[PET-OMAD-S (machine-learned potential)] AuCuBrI in Pmm2, pressurized to 3 GPa: volume = 25.7 Å^3/atom
[rev-vdW-DF2] PbMoCSn in P3m1: volume = 20.8 Å^3/atom
[PBE] ZnCdCu2F8 in Cccm: volume = 12.0 Å^3/atom
[PET-OMAD-S (machine-learned potential)] TiGeSi2N4O2 in P1, +1% uniaxial strain parallel to [010]: volume = 13.5 Å^3/atom
[SevenNet-l3i5+D3(BJ) (machine-learned potential)] ZnMgO2 in Cm: volume = 12.0 Å^3/atom
[PBEsol] NbLiO3 in C2/m: volume = 11.9 Å^3/atom [experiment: NbLiO3 (R3c): volume = 10.63 Å³/atom (293 K, diffraction)]
[PET-MAD-S 1.6 (machine-learned potential)] Na4PNF2 in P3m1: volume = 15.8 Å^3/atom
[PET-OMat-S (machine-learned potential)] FeNiSn2 in P6/mmm: volume = 17.8 Å^3/atom